Simulation summary

Formula, Space group, Functional, Volume [Å³ per atom], experiment
cubic Al2Y6N, Fm-3m, DFT (r2SCAN), 24.6, -
tetragonal TcTa2, I4/mmm, r²SCAN+rVV10, 16.5, -
TiW3N4, Pm-3m, DFT (r2SCAN), 10.0, -
hexagonal GaHf2C, P63/mmc, DFT (r2SCAN), 16.2, -
triclinic LiGeSe2, P-1, DFT (r2SCAN), 23.8, "volume = 23.17 Å³/atom (296 K, diffraction)"
Ti4N5, I4/m, DFT (r2SCAN), 10.2, -
rhombohedral Zr2B, R-3m, DFT (r2SCAN), 17.0, -
BaMg5Zn2, Immm, DFT (r2SCAN), 24.9, -
Fe2TiGa, Fm-3m, DFT (r2SCAN), 13.2, volume = 12.54 Å³/atom (diffraction)
tetragonal CuHfSi2, P4/nmm, DFT (r2SCAN), 15.1, -
monoclinic Sn2Cd2As3N, C2, DFT (r2SCAN), 24.5, -
WSi, P4/nmm, DFT (r2SCAN), 14.0, -
Rb2LaNb2O7Cl, P4/mmm, DFT (r2SCAN), 17.5, volume = 17.33 Å³/atom (diffraction)
rhombohedral ordered CdTe0.25S0.75, R3m, DFT (r2SCAN), 27.6, -
Sr3TeO6, P21/c, DFT (r2SCAN), 14.9, "Sr3TeO6 (P-1): volume = 14.36 Å³/atom (296 K, diffraction)"
rock-salt BaO, Fm-3m, DFT (r2SCAN), 21.3, -
tetragonal TaBO4, I41/amd, DFT (r2SCAN), 8.8, volume = 8.82 Å³/atom (diffraction)
perovskite AlTi3C, -, DFT (r2SCAN), 14.5, -
orthorhombic Cd2MgS3, Cmc21, DFT (r2SCAN), 24.4, -
tetragonal Ni2Mn, I41/amd, DFT (r2SCAN), 11.5, -
rhombohedral Ni2MgSbO6, R3, r²SCAN+rVV10, 10.2, -
V6Ga2N, I4/mmm, DFT (r2SCAN), 12.7, -
Ti3O, P312, DFT (r2SCAN), 13.5, Ti3O (P-31c): volume = 13.72 Å³/atom (diffraction)
MoNi9Ga2, P4/mmm, DFT (r2SCAN), 11.2, -